Calculated properties

Formula, Space group, System, Method, Result, observed
monoclinic Er2Mo2C3, "C2/m, #12", -, r2SCAN meta-GGA, volume 14.4 Å^3/atom, volume 14.35 Å³/atom (diffraction)
HfAuAl, R3m, -, r2SCAN meta-GGA, volume 18.9 Å^3/atom, -
HgSe, I4/m, -, HSE06 hybrid DFT, calculated minimum direct band gap 2.07 eV, HgSe (F-43m): band gap 0.0 eV (zero-gap material)
Cs2TlGaF6, Fm-3m, -, r2SCAN meta-GGA, ρ 5.65 g/cm3; energy above the convex hull of competing phases -37 meV per atom; atomization energy per atom 4.00 eV atom⁻¹, -
Cs2O, Fd-3m, -, r2SCAN+rVV10, volume 32.0 Å^3/atom, Cs2O (R-3m): volume 33.10 Å³/atom (diffraction)
monoclinic Cs2PbHgCl6, "C2/m, #12", -, r2SCAN+rVV10, modulus of rigidity (G) 7 GPa; modulus of elasticity in tension 20 GPa, -
CsFeO2, I-42d, -, r2SCAN+U fit to orders, magnon bandwidth from energy mapping 139 meV; Weiss temperature θ from a fit to spin-configuration energies -1461 K; spin-wave velocity (total-energy mapping) 44.4 km/s; molecular-field Néel point (fit to ordered spin states) 1358 K, -
tetragonal PaNi2B2C, "I4/mmm, #139", "ion: Cu, by: interstitial", the learned potential PET-MAD (on structures that it relaxed and DFT didn't), activation energy for interstitial copper hopping from a machine-learning force field 0.34 eV, -
tetragonal Na2Ti2TeO8, "P43212, #96", -, r2SCAN+rVV10, bulk modulus K 66 GPa, -
K3SeF, Pm-3m, -, r2SCAN meta-GGA, calculated minimum direct band gap 2.95 eV, -
tetragonal CaTiFe3P3, "P4/nmm, #129", treated as non-magnetic, r2SCAN+rVV10, volume 13.5 Å^3/atom, -
orthorhombic LiFeS2, "Pna21, #33", -, r2SCAN+rVV10, total magnetic moment per atom 0.00 Bohr magnetons per atom, -
KMg4Sb3, R-3m, -, r2SCAN+rVV10, total magnetic moment per atom 0.00 Bohr magnetons per atom, -
cubic In2HfBr6, "Fm-3m, #225", -, r2SCAN+rVV10, ΔH_f -1.23 eV atom⁻¹, -
orthorhombic ZnAlSbTe, "Pmm2, #25", -, HSEsol, total magnetic moment per atom 0.00 Bohr magnetons per atom, -
orthorhombic MoBe, "Cmcm, #63", (041)-oriented surface, r2SCAN meta-GGA, workfunction 4.51 eV, -
cubic MnIr2S4, "Fd-3m, #227", -, r2SCAN meta-GGA, ρ 7.40 g/cm3; energy above the convex hull of competing phases 2 meV per atom; atomization energy per atom 4.86 eV atom⁻¹, -
hexagonal CaIr3Ga2, "P6/mmm, #191", -, r2SCAN meta-GGA, volume 17.2 Å^3/atom, -
rhombohedral Ba6V2W2O17, "R-3m, #166", -, r2SCAN meta-GGA, ρ 6.41 g/cm3; energy above the convex hull of competing phases 1 meV per atom; atomization energy per atom 6.19 eV atom⁻¹, -
rhombohedral Nb5Al4C8, "R-3m, #166", -, r2SCAN meta-GGA, total magnetic moment per atom 0.00 Bohr magnetons per atom, -
FeCoIrAl, P4/nmm, -, r2SCAN meta-GGA, largest atomic magnetic moment 3.21 μ_B; saturation magnetisation μ_0M_s 1.16 T; magnitude of the spin polarization at the Fermi level 100 %; energy by which FM order is favored over the best competing order 69 meV per magnetic atom, -
tetragonal TbNi2Si2, "I4/mmm, #139", -, DFT (PBE), ΔH_f -0.86 eV atom⁻¹, -
KAgSe, P-6m2, -, r2SCAN+rVV10, total magnetic moment per atom 0.00 Bohr magnetons per atom, -
trigonal BHF2, "P3121, #152", -, optB86b-vdW, lattice energy 32.3 kJ mol⁻¹, -